Nb-W-Mn compound Nb₅WMn₄ (P4/mmm, tetragonal), (101) surface, 9.0 Å film / GGA-PBEsol / mean nearest-neighbour (NN) spacing: 2.614 Å / film thickness (nucleus to nucleus): 8.269 Å / separation of the closest pair of atoms: 2.553 Å
Cs₄PtO₄ (cesium platinum oxide) (I4/m, tetragonal), (001) surface, 8.8 Å film / GGA-PBEsol / N(E) within ~0.2 eV of E_F: 1.129 states/eV per atom
Ir-Co-Al compound IrCo₄Al₅ (Cmmm, orthorhombic), (010) surface, 10.1 Å film / HSE / N(E) within ~0.2 eV of E_F: 0.283 states/eV per atom
Gd6BiO12 (R-3), neutral O interstitial, 38-atom cell / r²SCAN / N(E) within ~0.4 eV of E_F: 0.212 states/eV per atom / degree of spin polarisation around E_F: 93.36 % / net spin magnetic moment per cell: 82 μB / highest spin magnetic moment among all atomic sites: 6.901 μB
ordered ZnSn₀.₅Si₀.₅N₂ (Pmn2₁, orthorhombic) / r²SCAN / lattice parameter a: 6.348 Å / lattice parameter b: 5.623 Å / lattice constant c: 5.256 Å
Ga₆Cu₂As₃PTe₄ (Fmm2, orthorhombic) / HSE / theoretical E_gap: 1.0 eV
Hf₃NiSi₃ (hafnium nickel silicide) (C2/m, monoclinic) / HSE / N(E) within ~0.4 eV of E_F: 0.318 states/eV per atom
Ta4MoS3Se7 (R3m), neutral S vacancy (site 3 of 3), 45-atom cell / r²SCAN+SOC / N(E) within ~0.4 eV of E_F: 0.468 states/eV per atom
MgV₂Cl₆ (magnesium vanadium chloride) (C2/m, monoclinic), neutral vanadium vacancy (Vac(V)), 27-atom cell, from the pure elements / HSE06+D3(BJ) (remark: not the ground state; doubtful: it includes the strain energy of another functional's geometry) / formation enthalpy: 4.0 eV
Ru-Co-Ni-Ag compound Ru₂Co₃Ni₅Ag₆ (P1, triclinic) / BEEF-vdW (remark: doubtful: it includes the strain energy of another functional's geometry) / mixing energy relative to RuCo₄Ag₃ and RuNi₄Ag₃ in the Cm structure: -1.011 meV per atom
La-Au compound La₃Au₂ (Fmmm, orthorhombic) / HSE / N(E) within ~0.4 eV of E_F: 0.879 states/eV per atom / G_VRH: 21.09 GPa / Young's modulus (Voigt–Reuss–Hill average): 53.18 GPa / isotropic Poisson ratio (VRH): 0.261 / longitudinal sound velocity v_l (polycrystalline): 2.692 km/s / transverse acoustic velocity v_T in polycrystalline form: 1.531 km/s
Pt-Pb compound PtPb₂ (I4/mcm, tetragonal) / r²SCAN / volume: 24 A^3/atom
K₄Ta₃BiO₁₂ (potassium tantalum bismuth oxide) (Im3̄m, cubic), niobium substitutional on tantalum (NbTa), 1 in 6 / BEEF-vdW / energy of substitution: 0.6 eV
barium cobaltite (R3̄m, rhombohedral), iridium substitutional on cobalt (IrCo) (site 1 of 2), 1 in 6 / HSE / net spin magnetic moment per cell: 10 μB / highest spin magnetic moment among all atomic sites: 3.149 μB
Ta8Pt (Fmmm) / EAM (force field) (remark: without LO-TO splitting) / maximum zone-center phonon frequency (no LO-TO splitting): 150 cm⁻¹
tetragonal STO / GW (G0W0@r²SCAN) / theoretical E_gap: 3.5 eV; vs experiment: band gap = 3.26 eV (perovskite, single crystal, 3 K, optical absorption)